Simulation summary

Q: What does PBE give for BaSrZr2O6 (Amm2)?
A: The hole mass (harmonic mean over directions) is 1.249 m_e.

Q: What does PBEsol give for MgZnO<sub>2</sub> (P-4m2) (4 GPa) (remark: without LO-TO splitting)?
A: The highest zone-center phonon frequency is 566 cm-1.

Task: estimate the GW (G₀W₀@PBE) result for 2H-CuInO2 (P63/mmc).
Answer: computed band gap 1.29 eV

Task: estimate the LDA result for Co<sub>2</sub>PCl (R3m) (remark: doubtful: it relaxed to a cell whose proportions differ from the given one's by over 8%).
Answer: net magnetic moment 0.28 μB/atom

Task: estimate the r²SCAN result for Li<sub>2</sub>RhPtGa<sub>4</sub> (R-3m) (+1% (0001) biaxial strain).
Answer: volume 14.1 Å³/atom

Q: What does PBEsol give for Cd<sub>2</sub>STe (P3m1) (P3m1 site ordering, fraction of unlike pairs = 38%)?
A: The volume is 29.4 Å³/atom.

Task: estimate the PBEsol result for TiNbSi<sub>4</sub> (F222) (-1.5% (001) biaxial strain).
Answer: lattice constant a 4.706 Å, lattice constant b 8.121 Å, lattice constant c 8.632 Å, density 5.097 g/cm³, mean distance to the nearest neighbour 2.535 Å and shortest distance from Ti to its first shell of neighbours 2.560 Å

Task: estimate the LDA result for AuInCr<sub>4</sub>S<sub>8</sub> (F-43m) (in the ferromagnetic phase).
Answer: net magnetic moment 0.85 μB/atom

Q: What does PBE give for YMnGe (Pnma)?
A: The volume is 19.4 Å³/atom.
As measured, it has a volume of 19.69 Å³/atom (diffraction).

Task: estimate the MACE-MPA-0 (machine-learned potential) result for GeSi<sub>2</sub>O<sub>6</sub> (C222) (+3.6% (100) biaxial strain).
Answer: energy relative to the unstrained cell 20.85 meV/atom and mean in-plane stress, positive in tension 6.144 GPa

Task: estimate the PW91 result for Si3Ge5 (P-43m).
Answer: bulk modulus 72 GPa

Q: What does GW (G₀W₀@PBE) give for GeSnO<sub>4</sub> (P-4m2) (with the lattice vectors of HfSnO<sub>4</sub>)?
A: The computed band gap is 0.49 eV.

Q: What does PBEsol give for B<sub>3</sub>SbAs<sub>2</sub> (Imm2)?
A: The hole mass (harmonic mean over directions) is 0.229 m_e.

Task: estimate the PET-OMat-S (machine-learned potential) result for rock-salt zirconium monoboride.
Answer: longitudinal speed of sound in a polycrystal 6.379 km/s, transverse speed of sound in a polycrystal 3.081 km/s and elastic Debye temperature 420.4 K

Task: estimate the GFN1-xTB (tight binding) result for ZrSSe (R3m) (remark: doubtful: it relaxed to a cell whose proportions differ from the given one's by over 8%).
Answer: volume 22.3 Å³/atom

Q: What does PBEsol give for Li<sub>2</sub>PdO<sub>2</sub> (Immm) (uniaxially strained by -2.25% along [010], zero transverse strain) (remark: without LO-TO splitting)?
A: The highest zone-center phonon frequency is 679 cm-1.

Q: What does PBE give for CoAuIn4 (R-3m) (+2.4% biaxial strain in the (10-10) plane)?
A: The density of states within about 0.2 eV of the Fermi level is 0.628 states/eV per atom, the energy relative to the unstrained cell is 8.095 meV/atom and the mean in-plane stress, positive in tension is 2.359 GPa.

Task: estimate the vdW-DF-cx result for α-HgI2 (P42/nmc) (-2.4% biaxial strain in the (001) plane) (remark: doubtful: it relaxed to a cell whose proportions differ from the given one's by over 8%).
Answer: energy relative to the unstrained cell 1.899 meV/atom and mean in-plane stress, positive in tension -0.327 GPa

Q: What does PBE give for GeSiO<sub>4</sub> (Cc) (+0.8% (001) biaxial strain)?
A: The lattice constant a is 5.159 Å, the lattice constant b is 8.951 Å, the lattice constant c is 8.491 Å, the density is 2.792 g/cm³, the shortest distance from O to its first shell of neighbours is 1.636 Å and the strain normal to the (001) plane is -0.221 %.

Task: estimate the WC result for platinum (Fm-3m).
Answer: volume 15.1 Å³/atom
When it is measured, the volume is 15.09 Å³/atom (diffraction).

Q: What does LDA give for K3As (P63/mmc)?
A: The volume is 33.7 Å³/atom.
Measurements on it find a volume of 36.99 Å³/atom (diffraction).

Task: estimate the PET-OMAD-S (machine-learned potential) result for Sc2CuZnSi4 (P-4m2).
Answer: bulk modulus 96 GPa

Q: What does MACE-MPA-0 (machine-learned potential) give for indium monoselenide (Pnnm) (with the lattice vectors of InS) (remark: without LO-TO splitting)?
A: The highest zone-center phonon frequency is 237 cm-1.
In experiments on unstrained InSe (gamma (layered), R3m), the highest zone-centre phonon is 227 cm⁻¹ (Raman).

Q: What does PBE give for Ba<sub>3</sub>SmCrTe<sub>6</sub> (R-3c)?
A: The lattice constant a is 13.36 Å and the lattice constant c is 15.27 Å.

Task: estimate the PBE+D3 result for In<sub>4</sub>Se<sub>3</sub>S (P-6m2).
Answer: hole mass (harmonic mean over directions) 0.130 m_e

Task: estimate the PBE result for PbCu<sub>2</sub>O<sub>2</sub> (I4<sub>1</sub>/amd).
Answer: mean electron effective mass 0.37 m_e

Task: estimate the rev-vdW-DF2 result for K2PbAs2 (Ibam).
Answer: computed smallest direct gap 0.488 eV

Task: estimate the BLYP result for NbMoS3Se (P3m1).
Answer: density of states within about 0.2 eV of the Fermi level 0.463 states/eV per atom

Task: estimate the PET-OMat-S+D3(BJ) (machine-learned potential) result for HZO (P-3m1) (applied [1-100]–[11-20] shear of +2.25%).
Answer: energy relative to the unstrained cell 2.963 meV/atom and shear stress 3.087 GPa

Q: What does PBE+D3(BJ) give for LaIBr (P-3m1) (P-3m1 site ordering, fraction of unlike pairs = 25%)?
A: The energy relative to the P-6m2 order is -1.690 meV/atom.

Q: What does PBE+D3(BJ) give for SiC7 (P-43m)?
A: The mean electron effective mass is 0.42 m_e.

Q: What does PW91 give for TiWTaC<sub>3</sub> (C2/m)?
A: The density of states within about 0.4 eV of the Fermi level is 0.356 states/eV per atom.